Calculated properties

Calculations on SrCo2As2O8 in R-3, rhombohedral (at T = 300 K) with r²SCAN+U yield an anharmonic phonon linewidth as a percentage of phonon frequency (weighted by heat capacity) of 5.4.
Calculations on C30H16CuN6O2 in P-1, triclinic with r²SCAN+rVV10 shifted to the HSE06 gap yield a direct absorption onset at α = 10 μm⁻¹ of 0.91 eV.
Calculations on Y2CoAu in P4/mmm with DFT-r2SCAN yield an electric field gradient V_zz at Au of -19.3 ×10²¹ V/m², an asymmetry parameter of the electric field gradient at Au of 0.00, a size of the Au NMR quadrupolar coupling C_Q of 255 MHz and a highest nuclear quadrupole resonance frequency of gold of 128 MHz.
With G₀W₀@r²SCAN, we obtain for chalcopyrite copper aluminum disulfide (based on the r2SCAN crystal structure) a calculated E_g (direct) of 3.32 eV. Experiment gives it a band gap of 3.5 eV (chalcopyrite).
With r²SCAN + spin-orbit coupling, we obtain for Mn3TeS8 in R-3m, rhombohedral a MAE density of -0.049 MJ/m³ and a magnetocrystalline anisotropy (MCA) of -0.025 meV per magnetic atom.
Calculations on PtPb in P63/mmc with PBE0 yield a formation energy of -0.4 eV/atom. In the lab, it shows a formation enthalpy of -69.39 kJ/mol (high-temperature direct synthesis calorimetry).
With DFT-r2SCAN, we obtain for Bi5Ge2O12 in C2/m, monoclinic a distance to the convex hull of 85 meV atom⁻¹, an atomization energy per atom of 4.19 eV/atom and a formation energy E_f calculated with spin–orbit coupling (SOC) of -1.256 eV/atom.
Calculations on PbRbIO6 in P6322, hexagonal with DFT-r2SCAN yield a 298 K rms displacement ⟨u_c²⟩^(1/2) of oxygen atoms of 0.131 angstrom and a root-mean-square displacement of oxygen perpendicular to the c axis at 298 K of 0.111 angstrom.
Calculations on CuRh2Se4 in Fd-3m with DFT-r2SCAN yield an energy of the lowest-lying plasmon of 20.13 eV.
Calculations on Ir-193 Moessbauer spectrometry of Ir2Rh5Cr in I4/mmm, tetragonal with DFT-r2SCAN yield an electric quadrupole splitting at the iridium nucleus of 0.24 mm/s, an electric field gradient V_zz at Ir of 1.59 ×10²¹ V/m² and an asymmetry parameter of the electric field gradient at Ir of 0.00.
Calculations on Bi2FeSc6 in P-62m, hexagonal with r²SCAN + spin-orbit coupling yield a m_L(Fe) with spins along the c direction of 0.049 μB and an orbital moment μ_L of Fe for spins parallel to the a axis of 0.047 μB.
Calculations on Sn4VNb in I4/mcm, tetragonal with r²SCAN + spin-orbit coupling yield a m_L(Nb) with spins along the c direction of -0.065 μB, a m_L(Sn) with spins along the c direction of -0.002 μB and an orbital moment μ_L of Sn for spins parallel to the a axis of -0.002 μB.